{"formula": "half-Heusler LiZnN", "experiment": "a = 4.89 Å (C1 type, ordered)", "xc": "rev-vdW-DF2", "lattice parameter a [Å]": 4.892}
{"formula": "double perovskite Ca2AlNbO6", "xc": "PBE+D3", "heat of formation [eV/atom]": -3.09}
{"formula": "alpha-Sm", "sg": "R-3m", "experiment": "volume = 33.12 Å³/atom (diffraction)", "xc": "B3LYP", "atomic volume [Å^3/atom]": 35.4}
{"formula": "Ca4GdO(BO3)3", "sg": "Cm, no. 8", "xc": "vdW-DF-cx", "heat of formation [eV/atom]": -3.10}
{"formula": "benitoite (BaTiSi3O9)", "experiment": "volume = 13.31 Å³/atom (diffraction)", "xc": "HSE06", "atomic volume [Å^3/atom]": 13.4}
{"formula": "BaV6O11", "sg": "P63/mmc, no. 194", "xc": "SCAN", "lattice parameter a [Å]": 5.795, "lattice parameter c [Å]": 13.227}
{"formula": "delta-MoN", "sg": "P63mc, no. 186", "experiment": "bulk modulus = 335 GPa (hexagonal delta, powder, synchrotron XRD in diamond-anvil cell)", "xc": "rVV10", "B0 [GPa]": 308}
{"formula": "CeN", "sg": "Fm-3m, no. 225", "xc": "MS2", "spin magnetic moment of Ce [μB]": 0.56}